Benchmark for Na2S5 (Pnma)

Highest zone-center phonon (calculated without LO-TO splitting)
- expt.: 488 cm⁻¹ (powder, Raman)
- calculated, DFT (r2SCAN): 494 cm⁻¹